First-principles data

r2SCAN meta-GGA run on FeRb3O3 [P63/m] finished: volume = 23.3 Å³ per atom
r2SCANh run on LiNaGeF6 [R3] finished: volume = 11.6 Å³ per atom
r2SCAN meta-GGA run on CoCrSb2 [P-3m1] finished: volume = 18.6 Å³ per atom
r2SCAN meta-GGA run on Th2NiC3 [Immm] finished: volume = 15.2 Å³ per atom
HSE06 hybrid DFT run on ScCrO4H2 [Fdd2] finished: volume = 8.5 Å³ per atom
r2SCAN meta-GGA run on InCuLa2O6 [P21/c] finished: volume = 12.9 Å³ per atom
r2SCAN+rVV10 run on PdNa2As2 [P21/c] finished: volume = 19.8 Å³ per atom
r2SCAN meta-GGA run on lithium aluminum disulfide [R32] finished: volume = 24.6 Å³ per atom
r2SCAN meta-GGA run on La2FeIrO6 [P21/c] finished: volume = 12.4 Å³ per atom
r2SCAN meta-GGA run on Pt2Pa [I4/mmm] finished: volume = 19.7 Å³ per atom
r2SCAN meta-GGA run on Rh2LiO4 spinel finished: volume = 10.9 Å³ per atom
r2SCAN+D4 run on PNH3Cl3 [P21/m], non-spin-polarized finished: volume = 16.4 Å³ per atom
r2SCANh run on calcium zinc oxysulfide [P63mc] finished: volume = 17.3 Å³ per atom
r2SCAN+rVV10 run on CsHoS2 [R-3m] finished: volume = 28.2 Å³ per atom
r2SCAN meta-GGA run on Mn4Cu5O8 [C2/m] finished: volume = 12.8 Å³ per atom
r2SCAN meta-GGA run on KAuO2 [Pmmm] finished: volume = 16.0 Å³ per atom [lab value: volume 15.75 Å³/atom (diffraction)]